At the rev-vdW-DF2 level, Ir substituting for Pt (next to 1 Al, 2 Ge, 4 Pt and 4 Sc) in Sc2Pt4AlGe (space group Amm2) (1 in 12) shows an average DOS within approximately ±0.4 eV of the Fermi level of 0.360 states/eV per atom.
According to HSE06, the (11-20) surface of CdAl4Sb4S (space group R3m) (4.3 Å film) has an IP of 5.66 eV.
According to HSE06, tetragonal Na$_{4}$TcO$_{5}$ (space group I4, no. 79) (remark: doubtful: the cells may be in different spin or electronic states, so their differences needn't come from the stated change) has an average DOS within approximately ±0.4 eV of the Fermi level of 0.280 states/eV per atom.
According to HSE06, a (0001)-oriented slab of Ag$_{3}$Cu (film thickness ~9 Å) has an average DOS within approximately ±0.2 eV of the Fermi level of 0.155 states/eV per atom.
According to HISS, a (11-20) film of MgScIr2Ga2 (about 9 Å thick, with In for the outermost Ga) (remark: doubtful) has an average DOS within approximately ±0.2 eV of the Fermi level of 0.258 states/eV per atom.
At the HSE06 level, the (11-20) surface of rhombohedral IrRh$_{2}$CoAl$_{4}$ (space group R-3m, no. 166) (10.4 Å thin film) shows a calculated energy gap of 0.00 eV.
According to PBEsol, a (110)-oriented slab of MgLaYAl (about 8 Å thick, with cerium in place of the outermost lanthanum) has a spin polarization near the Fermi level of 60.76 % and a largest atomic spin magnetic moment of 0.933 μB.
At the HSE06 level, the (11-20) surface of trigonal BaCu$_{2}$Se$_{2}$ (space group P-3m1, no. 164) (8.3 Å thin film) shows a calculated energy gap of 1.88 eV. As measured, BaCu2Se2 (Pnma) has an optical gap of 1.8 eV (roughly, at room temperature, by optical transmission and diffuse reflectance, on a polycrystal).
According to BEEF-vdW, monoclinic Mg$_{6}$Cd$_{9}$Bi$_{2}$Se$_{13}$ (space group Cm, no. 8) (mid pair) (remark: doubtful: it includes the strain energy of another functional's geometry) has an energy of the pair relative to the two isolated defects of -0.041 eV.
At the PBEsol level, a neutral $\mathrm{Al_{Ge}}$ center in tetragonal Ni$_{9}$AlGe$_{2}$ (space group P4/mmm, no. 123) (48-atom host supercell) shows an average DOS within approximately ±0.4 eV of the Fermi level of 0.886 states/eV per atom, a spin polarization near the Fermi level of -11.63 % and a largest atomic spin magnetic moment of 0.159 μB.
According to PBEsol, In (space group I4/mmm) has an average DOS within approximately ±0.4 eV of the Fermi level of 0.453 states/eV per atom.
According to r2SCAN, a neutral $\mathrm{Va_{O}}$ center (site 3 of 4) in monoclinic Al$_{2}$V$_{2}$O$_{7}$ (space group C2/c, no. 15) (44-site supercell, all Δμ = 0 relative to the elemental phases) (remark: doubtful: it includes the strain energy of another functional's geometry) has a ΔE$_{f}$ of 5.12 eV.
According to HSE06, the (110) surface of monoclinic CsZnI$_{3}$ (space group C2/m, no. 12) (8.2 Å thin film) has a calculated energy gap of 4.49 eV.
At the r2SCAN level, K substituting for Ti in gamma TiAl (1 in 16) shows an average DOS within approximately ±0.4 eV of the Fermi level of 0.815 states/eV per atom.
According to r2SCAN, orthorhombic TaWMoP$_{3}$ (space group Pmm2, no. 25) has an average DOS within approximately ±0.4 eV of the Fermi level of 0.349 states/eV per atom.
At the HSE12 level, the (11-20) surface of MgCdSSe (space group P3m1) (8.3 Å film) shows an IP of 7.06 eV.